Task: estimate the PET-OMat-S (machine-learned potential) result for intermetallic ZrNi₃ (Fmmm, #69).
Answer: maximum zone-centre phonon frequency ω_max of the modelled cell 239.7 cm^-1

Q: What does optB88-vdW give for hcp hafnium metal (under biaxial strain of -1% in the (10-10) plane)?
A: The calculated band gap is 0.00 eV.
As measured, unstrained Hf (hcp, P63/mmc) has a band gap of 0 eV (a metal, no gap).

Q: What does PET-OMAD-S (machine-learned potential) give for Ga4PSb3 (Amm2)?
A: The average volume per atom is 26.2 Å3/atom.

Q: What does vdW-DF3-opt1 give for Cl₄SSe₃Y₄ (Fmm2, #42) (+2.25% shear deformation between [100] and [001])?
A: The strain energy is 0.286 meV per atom and the shear component of the stress tensor is 0.147 GPa.

Q: What does r2SCAN give for GeHfO₈Pb₂ (Imm2, #44)?
A: The lowest optical-branch frequency at the BZ center (negative for an imaginary mode) is 49.51 cm^-1, the direction-averaged lattice contribution to the thermal conductivity at 300 K is 9.130 W/(m·K) and the average lattice thermal conductivity of the isotopically pure crystal at 300 K is 9.165 W/(m·K).

Task: estimate the r2SCAN result for Sr₂ThLi₂S₅ (strontium thorium lithium sulfide) (C2/m, #12) (remark: doubtful).
Answer: direction-averaged hole mass mh (harmonic mean) 0.742 m₀

Q: What does SevenNet-0 (machine-learned potential) give for AlGa₃N₃P (P3m1, #156)?
A: The C44 is 42.59 GPa, the Poisson's ratio (Voigt–Reuss–Hill average) is 0.317, the theoretical Vickers hardness (Hv, empirical model) is 6.918 GPa, the vL (polycrystal) is 6.023 km/s, the polycrystalline shear wave velocity is 3.117 km/s and the Debye temperature derived from elastic moduli is 435.1 K.

Q: What does r2SCAN give for Pt2Mo-type MoNi₂ (Immm, #71) (under biaxial strain of -4.5% in the (001) plane)?
A: The electronic DOS in a window of about ±0.2 eV centered on the Fermi energy is 0.609 states/eV per atom, the Fermi velocity averaged over the Fermi surface is 4.268 10⁵ m/s, the strain energy is 71.79 meV per atom and the average in-plane stress (tensile positive) is -21.16 GPa.

Q: What does r²SCAN+SOC give for AuPd4In (P3m1)?
A: The average volume per atom is 16.4 Å3/atom.

Q: What does HSE06 give for intermetallic Sc₂ZrIn (P4/mmm, #123)?
A: The Debye temperature derived from elastic moduli is 343.5 K.

Task: estimate the TPSSh result for In2BrCl (Pm).
Answer: average volume per atom 31.0 Å3/atom

Q: What does r2SCAN give for intermetallic Ca₂La₂Ir (P4/mmm, #123) (remark: doubtful)?
A: The out-of-plane (c-axis) ρλ product is 28.44 10⁻¹⁶ Ω m².

Task: estimate the r²SCAN+D3(BJ) result for Al₄As₂InP₃ (R3m, #160) (under an applied pressure of 3 GPa).
Answer: mean electronic dielectric constant ε∞ 7.988, directionally averaged long-wavelength refractive index 2.826 and extraordinary minus ordinary refractive index 0.023

Q: What does r2SCAN give for CIn₂O (P-4m2, #115)?
A: The electronic DOS in a window of about ±0.2 eV centered on the Fermi energy is 0.077 states/eV per atom.

Task: estimate the AM05 result for Hg2SnGeP4 (I-4).
Answer: average volume per atom 23.8 Å3/atom

Q: What does SevenNet-l3i5 (machine-learned potential) give for AgBa₂O₆Sb (I4/m, #87) (remark: without LO-TO splitting)?
A: The highest-frequency Γ mode without LO–TO splitting is 597 cm^-1.

Task: estimate the HSE12s result for intermetallic CaPdAuAg (I-4m2, #119).
Answer: electronic DOS in a window of about ±0.2 eV centered on the Fermi energy 0.225 states/eV per atom and Fermi velocity averaged over the Fermi surface 10.53 10⁵ m/s

Task: estimate the HSE06 result for MgTe (F-43m) (+1.2% uniaxial strain along [110]).
Answer: calculated direct gap Eg,dir 3.215 eV
In the lab, unstrained MgTe (F-43m) shows a band gap of 3.6 eV.

Q: What does r2SCAN give for TiAuGa (F-43m)?
A: The average volume per atom is 18.5 Å3/atom.

Q: What does LDA give for O₆SSrZr (P312, #149) (+3.6% shear deformation between [11-20] and [0001])?
A: The calculated direct gap Eg,dir is 2.314 eV.

Task: estimate the HSE06 result for As₂La₃N (Immm, #71).
Answer: electronic DOS in a window of about ±0.2 eV centered on the Fermi energy 0.059 states/eV per atom, isotropic shear modulus μ (Hill approximation) 43.90 GPa, E_VRH 111.6 GPa, Poisson's ratio (Voigt–Reuss–Hill average) 0.271, vL (polycrystal) 4.720 km/s and polycrystalline shear wave velocity 2.647 km/s

Task: estimate the r2SCAN result for NaInS2 (R3m).
Answer: E_form -1.08 eV/atom

Task: estimate the r2SCAN result for CuBiO₄ (copper bismuth oxide) (I-4, #82) (remark: doubtful: two programs disagree under PBEsol).
Answer: E_form -0.50 eV/atom

Q: What does PBEsol give for intermetallic Ta₂CrRu (Fm-3m, #225)?
A: The electronic DOS in a window of about ±0.2 eV centered on the Fermi energy is 0.312 states/eV per atom and the Fermi velocity averaged over the Fermi surface is 4.423 10⁵ m/s.

Q: What does MACE-MPA-0 (machine-learned potential) give for PdIn2 (I4/mcm) (-1.6% biaxial strain in the (100) plane)?
A: The strain energy is 3.134 meV per atom and the average in-plane stress (tensile positive) is -1.522 GPa.

Task: estimate the r²SCANh result for AsCdF₆Rb (P312, #149).
Answer: calculated direct gap Eg,dir 5.470 eV

Q: What does HSE06 give for Ba₂LaNbO₆ (barium lanthanum niobium oxide) (I4/m, #87) (+1.6% uniaxial strain parallel to [100])?
A: The calculated band gap is 4.58 eV.

Q: What does PBEsol give for intermetallic NbNi₂Ga (Immm, #71)?
A: The electronic DOS in a window of about ±0.4 eV centered on the Fermi energy is 0.672 states/eV per atom.

Task: estimate the r²SCAN+D3(BJ) result for Br₆F₃La₂Y (C2/m, #12).
Answer: E_form -3.06 eV/atom

Q: What does LDA give for Al₇P₆Sb (R3m, #160)?
A: The calculated band gap is 0.00 eV.

Task: estimate the r2SCAN result for HfTe (hafnium telluride) (I4₁md, #109) (+2.25% shear deformation between [110] and [001]).
Answer: strain energy 1.608 meV per atom and shear component of the stress tensor 1.080 GPa

Q: What does r2SCAN give for HfTa2WC4 (Pmm2)?
A: The calculated band gap is 0.00 eV.